Computed values

As measured, Na2Ca3Al2F14 (I213) has a volume of 12.85 Å³/atom (diffraction). Calculations on Na2Ca3Al2F14 (I213) with r2SCAN yield a volume of 13 Å^3/atom. With r2SCAN, we obtain for Ti5CuSb2 (I4/mcm) a volume of 17 Å^3/atom.